First-principles data

With GW (G0W0@PBE), we obtain for Ga2YN3 [P3m1] a computed bandgap energy of 2.10 eV.
Calculations on NaPCO [R3m] with PBE0 yield a computed bandgap energy of 4.17 eV.
With optB88-vdW, we obtain for InBPSb [R3m] ((0001) biaxial strain, ε = +1.5%) a computed bandgap energy of 0.39 eV.
Experimentally, unstrained Nb2AlC (MAX phase, P63/mmc) has a band gap of 0 eV (a metal, no gap). With LDA, we obtain for Nb₂AlC MAX phase ([0001] axis strained uniaxially by +3.6%) a computed bandgap energy of 0.00 eV.
Experiment gives InP (F-43m) a band gap of 1.35 eV (sphalerite, at Γ). Calculations on zinc-blende InP [F-43m] with B3PW91 yield a computed bandgap energy of 1.69 eV.
Measurements on KLaS2 (R-3m) find an optical gap of 3.82 eV (at room temperature, from the photoluminescence excitation spectrum, on a lightly Eu-doped single crystal). Calculations on potassium lanthanum sulfide [R3̄m] ((0001) biaxial strain, ε = +3%) with LDA yield a computed bandgap energy of 2.60 eV.
As measured, unstrained CuGaO2 (R-3m) has a band gap of 2.55 eV (powder, optical absorption). Calculations on delafossite copper gallium oxide ([0001] axis strained uniaxially by +2.4%) with HSEsol yield a computed bandgap energy of 2.26 eV.
With PBE, we obtain for tetragonal lead titanium oxide a computed bandgap energy of 1.73 eV.